Computed values

PBEsol predicts that MgZn4Se2Te3 in R3m (+2% uniaxial strain along [11-20], other dimensions held) has a harmonic mean of the directional hole effective masses of 0.224 m_0, a total energy per atom referenced to zero strain of 2.450 meV/atom and a uniaxial tensile stress (negative in compression) of 1.579 GPa.
r2SCAN+D3(BJ) gives C19H14F6N2 in No. 2 (at 1.5 GPa) (remark: doubtful: the cell isn't fully relaxed) a harmonic mean of the directional hole effective masses of 3.609 m_0.
BLYP predicts that AsSeF in No. 186 (remark: doubtful: it relaxed to a cell whose proportions differ from the given one's by over 8%) has a harmonic mean of the directional hole effective masses of 2.236 m_0.
r2SCAN+rVV10 predicts that silicon diselenide in No. 164 (ε_biax = +1.5% in the (0001) plane) has a harmonic mean of the directional hole effective masses of 0.415 m_0, a total energy per atom referenced to zero strain of 5.782 meV/atom and an average in-plane stress (tensile positive) of 2.849 GPa.
LDA predicts that Cs4TaNb3N8 in P-4 has a harmonic mean of the directional hole effective masses of 0.599 m_0.
r2SCAN+rVV10 gives Cd2Sn3S5 in No. 160 a harmonic mean of the directional hole effective masses of 0.665 m_0.
HSE06 predicts that delafossite cuprous aluminate in No. 166 (remark: doubtful) has a harmonic mean of the directional hole effective masses of 2.952 m_0. Experimentally, it has a hole mass of 0.6 m_e (delafossite 3R, single crystal, in the basal plane, 300 K, ARPES).
r2SCAN predicts that Ga2BeTe4 in No. 82 (ε_biax = -1% in the (001) plane) has a harmonic mean of the directional hole effective masses of 0.262 m_0, a total energy per atom referenced to zero strain of 1.385 meV/atom and an average in-plane stress (tensile positive) of -0.733 GPa.